Simulation summary

BaSrSn$_2$S$_6$ in P$\bar{6}$m2; DFT (PBEsol) (remark: doubtful: the gap is so narrow that the bands may be crossed or inverted); calculated band gap: 0.1 eV
BaSrHfTiO$_6$ in Pmmm; optB88-vdW; calculated band gap: 2.4 eV
ordered W$_{0.625}$Mo$_{0.375}$ in P2, strained +2.25% in shear between [001] and [010]; DFT (PBE); calculated band gap: 0.0 eV
Ba$_2$ZrTiO$_6$ in Fm$\bar{3}$m; GW (G0W0@PBE); calculated band gap: 3.7 eV [experiment: Ba2ZrTiO6 (alloy, Pm-3m): band gap 3.3 eV (diffuse reflectance)]